Simulation summary

In experiments on BaMn2As2 (I4/mmm), the ordered moment is 3.88 μB (tetragonal ThCr2Si2-type, for Mn, 10 K, neutron powder diffraction).
Q: What does GGA-PBEsol give for BaMn2As2 [I4/mmm]?
A: The maximum local spin moment is 3.203 μ_B.

Task: estimate the DFT-LDA result for InVP2Cl2 [Pm, #6] (-1% biaxial strain in the (100) plane).
Answer: maximum local spin moment 2.083 μ_B

Q: What does GGA-PBE give for Ca7Mn4Ga4Sn9 [P4/m]?
A: The maximum local spin moment is 2.960 μ_B.

Task: estimate the GGA-PBEsol result for NaMo2O4 [Fd-3m, #227] (remark: not the ground state; doubtful).
Answer: maximum local spin moment 1.115 μ_B

In experiments on unstrained NaFeO2 (β, Pna21), the ordered moment is 4.2 μB (for Fe, 290 K).
Task: estimate the GGA-PBE result for sodium ferrite (NaFeO2) [C2/m, #12] (+2.4% biaxial strain in the (100) plane).
Answer: maximum local spin moment 3.842 μ_B, strain energy per atom 6.824 meV per atom and average in-plane normal stress (+ tensile, − compressive) 4.482 GPa

Experimentally, unstrained CrF3 (R-3c) has an ordered moment of 3 μB (for Cr, 4.2 K).
Task: estimate the r²SCAN result for chromium trifluoride (CrF3) [R-3c, #167] (+3.6% biaxial strain in the (0001) plane).
Answer: maximum local spin moment 2.859 μ_B, strain energy per atom 3.150 meV per atom and average in-plane normal stress (+ tensile, − compressive) 1.723 GPa

Task: estimate the LDA+U result for CdNiCl4 [C2/m, #12] (+2.4% uniaxial strain along [010], other dimensions held).
Answer: maximum local spin moment 1.682 μ_B

Task: estimate the r²SCAN result for CaMg2Fe2O5 [Cm, #8].
Answer: maximum local spin moment 3.590 μ_B

In experiments on unstrained CoCl2 (rhombohedral, R-3m), the ordered moment is 3.1 μB (for Co, neutron diffraction).
Task: estimate the r2SCAN+rVV10 result for cobalt dichloride (CoCl2) [C2/m, #12] (on the lattice of FeCl2).
Answer: maximum local spin moment 2.621 μ_B

Task: estimate the GGA-PBE result for HfV2GeSi [Pbcm, #57].
Answer: maximum local spin moment 0.000 μ_B

Q: What does DFT-LDA give for FeOCl [P2/c] (-1% uniaxial strain along [100])?
A: The maximum local spin moment is 3.780 μ_B.

Task: estimate the PW91 result for Sc2Ni2N3Cl3 [P-6m2, #187].
Answer: maximum local spin moment 0.961 μ_B

Q: What does RPBE give for NaRuO2 [R-3m] (-4.5% uniaxial strain along [0001], other dimensions held)?
A: The maximum local spin moment is 0.823 μ_B.

Task: estimate the GGA-PBEsol result for Mn2MgF6 [P-3m1, #164] (remark: not the ground state).
Answer: maximum local spin moment 4.491 μ_B

Task: estimate the r²SCAN result for VCuI2F [C2/m].
Answer: maximum local spin moment 2.072 μ_B

Q: What does r²SCAN give for Mg2VAlO5 [Cc, #9]?
A: The maximum local spin moment is 1.850 μ_B.

Q: What does RPBE give for Ba2MnSnO6 [P-3m1, #164]?
A: The maximum local spin moment is 2.759 μ_B.

Task: estimate the GGA-PBEsol result for cobalt chromite (CoCr2O4) [F-43m, #216].
Answer: maximum local spin moment 2.671 μ_B

Task: estimate the HSE result for IrV2RuO6 [R3, #146] (remark: doubtful).
Answer: maximum local spin moment 1.862 μ_B

Q: What does vdW-DF give for VAsCl [Amm2, #38] (-3% biaxial strain in the (100) plane) (remark: doubtful)?
A: The maximum local spin moment is 0.839 μ_B.

Q: What does GGA-PBE give for Cr2MnB2 [Pnnm, #58]?
A: The maximum local spin moment is 0.000 μ_B.

Q: What does r²SCAN give for manganese(II) selenide (MnSe) [Pmc2_1, #26]?
A: The maximum local spin moment is 4.174 μ_B.

In the lab, unstrained Mn2O3 (Pbca) shows an ordered moment of 3.5 μB (for Mn, 2 K, neutron powder diffraction).
Task: estimate the PBE+U result for Mn2O3 [Ia-3] (+1.5% uniaxial strain along [001]).
Answer: maximum local spin moment 4.006 μ_B

Task: estimate the vdW-DF-C09 result for chromium tantalate (CrTaO4) [I4_1md, #109] (+2.4% biaxial strain in the (110) plane).
Answer: maximum local spin moment 2.704 μ_B